Calculated properties

[HSE06 hybrid DFT] TbSeO3Cl (Pnma, no. 62): maximum site-projected spin moment = 5.889 Bohr magnetons
[DFT (PBEsol)] Ba2LaRuO6 (P-1, no. 2), Se dopant on an O site (site 3 of 3), site fraction 1/24 (remark: not the ground state; doubtful): maximum site-projected spin moment = 1.615 Bohr magnetons
[HSE06+D3(BJ)] NpI3 (Cmcm): maximum site-projected spin moment = 3.880 Bohr magnetons
[r²SCAN+rVV10] Ni3Se4O10Cl2 (C2/m) (remark: not the ground state): maximum site-projected spin moment = 1.680 Bohr magnetons
[DFT (PBEsol)] MnGe4Se5, (100) film, about 9 Å thick, with Pb for the outermost Ge: maximum site-projected spin moment = 4.072 Bohr magnetons
[r2SCAN meta-GGA] Mg4Zn2CoNiF16 (P-1, no. 2): maximum site-projected spin moment = 2.766 Bohr magnetons, E_mix (ref. Mg2ZnCoF8 and Mg2ZnNiF8, both P-1) = 0.192 meV atom⁻¹
[WC] Na2FeSe2 (Ibam) (remark: not the ground state): maximum site-projected spin moment = 3.137 Bohr magnetons
[r²SCAN0] orthorhombic MgSiN2 (Pna21, no. 33), Re dopant on a Mg site, Re doping level: 12.5% (remark: doubtful: differences from other cells or methods may come from unequal k-meshes, smearings or other settings): maximum site-projected spin moment = 0.487 Bohr magnetons
[WC] FeAsO4 (Pmn21, no. 31) (remark: not the ground state): maximum site-projected spin moment = 3.912 Bohr magnetons [measured: FeAsO4 (P21/c): ordered moment 4.01 μB (for Fe, 4.2 K, time-of-flight neutron powder diffraction)]
[GAM] NiAs-type BaO, Lu dopant on a Ba site, Lu doping level: 12.5%: maximum site-projected spin moment = 0.043 Bohr magnetons
[HSE06 hybrid DFT] LiCeCu2P2, (11-20) slab, thickness ≈ 8 Å, Y substituted for the outermost Ce: maximum site-projected spin moment = 0.971 Bohr magnetons
[r2SCAN meta-GGA] SrCuCl4 (I4/mcm, no. 140): maximum site-projected spin moment = 0.553 Bohr magnetons, median optical transition energy E_med = 8.923 eV